Within DFT-PBEsol, RhGe (rhodium monogermanide) (Pnma, no. 62) (+1.5% shear strain between [010] and [001]) is found to have a calculated energy band gap of 0.0 eV. In the lab, unstrained RhGe (Pnma) shows a band gap of 0 eV (a metal, no gap). D019 MoCo3 (+1% biaxial strain in the (0001) plane) was studied in DFT-r2SCAN, where its calculated energy band gap equals 0.0 eV.